DFT results

GGA-PBE gives CsS (Immm) a volume of 44 Å³/atom. When CsS (Immm) is measured, the volume is 43.97 Å³/atom (diffraction).
HSE gives RbK2As7 (Cc) a calculated least direct gap of 2.27 eV.
r2SCAN+rVV10 gives GdClF (#160) a density of 5.74 g/cm³, an energy above competing phases of 210 meV/atom and a cohesive energy of 5.16 eV/atom.
r²SCAN predicts that Cs4MnS5 (P-1) has a density of 3.67 g/cm³, an energy above competing phases of 47 meV/atom and a cohesive energy of 3.19 eV/atom.
GGA-PBE gives Ir$_{6}$Ti$_{2}$B (#225) a volume of 14 Å³/atom.
LDA gives Hf2SeS3 (P3m1) a net magnetic moment of 0.0 μB/atom.
r²SCAN predicts that CdNa$_{2}$H$_{4}$ (#227) (element: H) has a mean binding energy of the H of 0.33 eV per atom, a swelling with the H, against the emptied crystal of 9.3 %, an energy above rivals with all the H removed of 219 meV per atom and an energy above rivals once emptied of H of 219 meV per atom.
r2SCAN+U predicts that Ca2VO4 (P21/c) has a volume of 13 Å³/atom.
r2SCAN+rVV10 predicts that RbOH (P21/m) has a net magnetic moment of 0.0 μB/atom.
r²SCAN gives Ru$_{7}$Cu$_{3}$O$_{20}$ (#65) a net magnetic moment of 0.0 μB/atom.
HSE predicts that TlIO$_{3}$ (thallium iodate) (#160) has a formation energy of -0.4 eV/atom. In the lab, it shows a formation enthalpy of -267.4 kJ/mol, or -0.5542 eV/atom (298.15 K, evaluated thermochemical data).
GGA-PBEsol predicts that Ni$_{3}$La (#166) has a formation energy of -0.3 eV/atom. As measured, Ni3La (R-3m) has a formation enthalpy of -84.1 kJ/mol.
mBJ gives Sn$_{4}$AgCs$_{3}$ (#59) a calculated band gap in mBJ of 0.95 eV.
r2SCAN+rVV10 gives Cu$_{3}$CsO$_{4}$ (#123) a formation energy of -0.9 eV/atom.
r2SCAN+U predicts that Co2MnWO6 (R3) has a density of 6.84 g/cm³.
r2SCAN+rVV10 gives HgSr$_{2}$F$_{6}$ (#189) a formation energy of -3.4 eV/atom.